Computed values

According to PBE, a free-standing 2D crystal of CuSnO$_{2}$ [P4mm] (4 layers thick) (remark: doubtful) has a density of states within about 0.2 eV of the Fermi energy of 0.414 states/eV per atom.

At the PBEsol level, Cu2InAlO4 [R-3m] shows an E$_{f}$ of -1.55 eV atom⁻¹.

According to r2SCAN, the (11-20) face of AgCu [R-3m] (film 5.5 angstroms in thickness) has an E$_{surf}$ of 1.20 J/m².

At the PBEsol level, the (001) face of Sc$_{2}$AlN$_{3}$ [Immm] (film 13.7 angstroms in thickness) shows an E$_{surf}$ of 2.82 J/m².

According to WC, a free-standing 2D crystal of NbWS$_{4}$ has a WF of 5.93 eV.

According to PBE, Zr$_{3}$CN$_{2}$ [P-3m1] has an E$_{f}$ of -1.51 eV atom⁻¹.

At the PBE level, body-centered cubic molybdenum shows an average volume per atom of 15.8 Å³/atom. Measurements on it find a volume of 15.57 Å³/atom (diffraction).

According to LDA, a free-standing 2D crystal of rhombohedral molybdenum disulphide (3 layers thick) has a calculated electronic band gap of 0.97 eV.

According to HSEsol, a neutral Li interstitial in Zn2SiO4 [I-42d] (28-atom cell) (remark: doubtful) has a total spin moment m$_{s}$ of the cell of 0.484 μ_B and a maximum spin magnetic moment on a single atom of 0.016 μ_B.

According to r2SCAN, InGa$_{3}$As$_{4}$ [Amm2] has an average volume per atom of 24.2 Å³/atom.

According to r2SCAN, Al$_{4}$N$_{3}$F$_{3}$ [C2] has a calculated electronic band gap of 3.49 eV.

According to Stillinger-Weber (force field), CdZn4S4Te [R3m] has a Voigt–Reuss–Hill shear modulus of 37.53 GPa, a VRH Young's modulus of 99.69 GPa, a single-crystal elastic constant C11 of 170.3 GPa, a single-crystal elastic constant C12 of 80.18 GPa, a single-crystal elastic constant C13 of 62.03 GPa and a single-crystal elastic constant C33 of 132.9 GPa.

At the PBEsol level, the (001) face of Ti$_{4}$NbN$_{5}$ [Immm] (film 22.6 angstroms in thickness) shows a density of states within about 0.2 eV of the Fermi energy of 0.421 states/eV per atom.

At the PBE level, antimony on the selenium site in Cd$_{2}$SSe [R3m] (dopant: Sb, 25%) shows a calculated gap between the highest occupied and lowest unoccupied levels of 0.000 eV.

According to PBE, the (11-20) surface of MgBe3O4 [P3m1] (7.2 Å film) has an electron affinity of 2.06 eV.

At the PBE level, the (11-20) face of SiGe$_{3}$ [R3m] (4.0 Å slab, dangling bonds saturated with H) shows a surface energy referenced to the bulk and molecular H$_{2}$ of 0.273 J/m².

At the vdW-DF-C09 level, neutral antisite selenium on the tungsten sublattice in WMoSe$_{4}$ [P-6m2] (24-site supercell) shows a calculated width of the largest electronic gap close to E$_{F}$ of 0.321 eV and a calculated gap between the highest occupied and lowest unoccupied levels of 0.000 eV. In the lab, Mo0.5W0.5Se2 (monolayer, P63/mmc) shows an optical gap of 1.65 eV (monolayer, 12 K, photoluminescence).

At the PET-MAD-S 1.6 (machine-learned potential) level, LaPt$_{2}$GeSi [P4/nmm] shows an E$_{f}$ of -1.10 eV atom⁻¹.

According to r2SCAN, YScN$_{2}$ [C2/m] has a lowest zone-center optical phonon frequency (negative if imaginary) of 115.0 cm⁻¹.

According to PBEsol+D3(BJ), a neutral Cl vacancy in β-MgCl2 [P-3m1] (under +1% of biaxial strain in the (0001) plane, 27-atom cell) has a calculated width of the largest electronic gap close to E$_{F}$ of 3.184 eV and a calculated gap between the highest occupied and lowest unoccupied levels of 0.744 eV. In the lab, undoped MgCl2 (R-3m) shows a band gap of 9.2 eV.

At the SCC-DFTB (tight binding) level, the (10-10) surface of 4H-Ag [P63/mmc] (5.1 Å film) (remark: doubtful) shows an E$_{surf}$ of 1.04 J/m². Measurements on Ag (Fm-3m) find a mean surface energy of 1.14 J/m² (crystal-vapor).

At the SevenNet-l3i5 (machine-learned potential) level, NiMg [Pm-3m] shows an E$_{f}$ of -0.15 eV atom⁻¹.

According to r2SCAN, Sr$_{2}$HfTiO$_{6}$ [I4/m] (remark: doubtful) has a m$_{h}$* (harmonic average over directions) of 1.818 mₑ.

According to HSE06@PBE, Lu$_{2}$Si$_{3}$N$_{4}$O$_{3}$ [P-42$_{1}$m] has a calculated minimum vertical band gap of 4.638 eV.

According to r2SCAN, W2MoN3 [P-6m2] has a density of states within about 0.4 eV of the Fermi energy of 0.515 states/eV per atom.

At the PBEsol level, copper indium diselenide [R3m] shows a unit-cell edge length a of 4.079 Å, a length of lattice vector c of 20.01 Å, a ρ of 5.811 g/cm³, an average nearest-neighbour interatomic distance of 2.450 Å and a minimum atomic pair distance r$_{min}$ of 2.388 Å. In the lab, CuInSe2 (chalcopyrite, I-42d) shows a density of 5.77 g/cm³.

At the PET-OMAD-S (machine-learned potential) level, the (11-20) face of HfSiC$_{2}$ [P3m1] (film 5.0 angstroms in thickness) shows an E$_{surf}$ of 1.70 J/m².

According to SevenNet-0 (machine-learned potential), a neutral oxygen vacancy defect in Ag$_{5}$Pb$_{2}$O$_{6}$ [P-31m] (26-atom cell, μ$_{i}$ = μ$_{i}$(pure element)) has an E$_{f}$ of 1.62 eV.

According to PBE, the (001) face of monoclinic zirconium dioxide [P2$_{1}$/c] (film 8.0 angstroms in thickness) (remark: doubtful: the cells may differ in a second way, such as a distortion that only some of them made, so their differences needn't come from the stated change) has a VBM depth below vacuum of 7.11 eV.

According to PBE, the (110) surface of Fe2CoPd [P4/mmm] (3.9 Å film) (remark: doubtful: differences from other cells or methods may come from unequal k-meshes, smearings or other settings) has a maximum spin magnetic moment on a single atom of 2.948 μ_B.

At the PBE level, the (001) face of rock salt rubidium chloride (film 10.0 angstroms in thickness) shows an E$_{surf}$ of 0.10 J/m².

At the PET-OMat-S (machine-learned potential) level, Sc$_{2}$Hf$_{5}$ZrN$_{2}$ [Amm2] shows a shear sound speed (polycrystalline) of 2.543 km s⁻¹ and an elastic-constant Debye temperature T$_{D}$ of 317.3 K.